DFT-PBEsol predicts that γ-CuTi (No. 129) (under 4 GPa pressure) has a DOS within ~0.2 eV of EF of 0.583 states/eV per atom, a mean carrier speed at the Fermi energy of 3.929 10⁵ m/s and a melting point of 1236 K. Experiment gives CuTi (B11, P4/nmm) at ambient pressure a melting point of 985 °C (congruent). LDA (VWN) predicts that a 2D form of CrSe2 (chromium diselenide) has a net spin moment of 0.71 μB/atom. DFT-PBEsol gives monoclinic VNbO5 (No. 8) (under 8 GPa pressure) a longest O–X distance (X = first-shell neighbor) of 2.157 Å and a volume strain εV of -5.021 %. DFT (LDA) gives trigonal Al2CS (No. 156) a bulk modulus B of 101 GPa. DFT-r2SCAN gives rhombohedral ZnPbSeTe (No. 160) an orientationally averaged effective hole mass (harmonic average) of 0.578 m_0. PBE+D3 predicts that tetragonal Al2InN2As (No. 119) has a DOS within ~0.2 eV of EF of 0.166 states/eV per atom. DFT-PBEsol gives orthorhombic NbTi3N4 (No. 65) a bulk modulus B of 309 GPa. SevenNet-0 (machine-learned potential) predicts that stishovite (silicon dioxide) (No. 136) has a V/N of 8.0 Å³/atom. Experimentally, it has a volume of 7.77 Å³/atom (diffraction). PW91 predicts that SnGe (P63mc) (remark: doubtful) has a DOS within ~0.2 eV of EF of 0.031 states/eV per atom. DFT-r2SCAN predicts that Fe3NiN (Pm-3m) has a net spin moment of 1.79 μB/atom. As measured, it has a saturation moment per atom of 1.43 μB (powder). EAM (force field) predicts that CuAl2-type NiTa2 has a V/N of 15.4 Å³/atom. Measurements on NiTa2 (I4/mcm) find a volume of 15.55 Å³/atom (diffraction). PET-OMAD-S+D3(BJ) (machine-learned potential) gives β-silicon nitride (No. 176) ((11-20) in-plane biaxial strain of +1%) a V/N of 10.5 Å³/atom. As measured, unstrained Si3N4 (P63/m) has a volume of 10.39 Å³/atom (150 K, diffraction). DFT-PBEsol predicts that tetragonal PdSrO2 (No. 123) has a second-order elastic constant C33 of 142.5 GPa, a second-order elastic constant C44 of 42.81 GPa, a ν (Hill average) of 0.286, a longitudinal wave speed cL in a polycrystal of 5.487 km s⁻¹, a transverse wave speed cT in a polycrystalline solid of 3.005 km s⁻¹ and a Debye temperature derived from elastic moduli of 415.4 K. PET-OMat-S (machine-learned potential) gives orthorhombic ordered Hf0.25Ti0.75O2 (No. 65) (+0.75% strain applied along the [010] axis) a strain energy Es of 0.727 meV per atom and a σ (uniaxial, tension positive) of 2.776 GPa. vdW-DF-C09 predicts that tetragonal K2AgF4 (potassium tetrafluoroargentate(II)) (No. 139) ((110) in-plane biaxial strain of -1.5%) has a theoretical bandgap of 0.00 eV. DFT-PBE predicts that B2 YMg has a second-order elastic constant C44 of 38.68 GPa, a direction-averaged ωp of 3.868 eV, a product of resistivity and electron mean free path, averaged over directions of 11.39 10⁻¹⁶ Ω m², a ν (Hill average) of 0.283, a longitudinal wave speed cL in a polycrystal of 4.521 km s⁻¹ and a transverse wave speed cT in a polycrystalline solid of 2.485 km s⁻¹. As measured, it has a C44 of 39 GPa. r2SCANh predicts that hexagonal AlInO3 (No. 194) has a theoretical Eg (direct) of 3.927 eV. DFT-PBE gives Ge2N2O (Cmc21) a theoretical Eg (direct) of 2.691 eV. DFT (LDA) predicts that tetragonal MgZrO3 (magnesium zirconate) (No. 99) (remark: doubtful) has a V/N of 13.5 Å³/atom. DFT-PBEsol predicts that tetragonal CdPbTe2 (No. 123) has a mean carrier speed at the Fermi energy of 5.370 10⁵ m/s. DFT-PBEsol gives rhombohedral GaInO3 (No. 148) ((0001) in-plane biaxial strain of +1.2%) (remark: doubtful) an orientationally averaged effective hole mass (harmonic average) of 2.586 m_0. PET-MAD-S 1.6 (machine-learned potential) gives Nb5MoC3B3 (P3m1) a bulk modulus B of 302 GPa. PET-OMat-S (machine-learned potential) gives Zr2SiN4 (Imma) a ΔHf of -1.14 eV per atom. DFT-PBEsol predicts that trigonal GaSrGeH (No. 156) (remark: doubtful) has an effective mass of electrons of 0.26 m_0.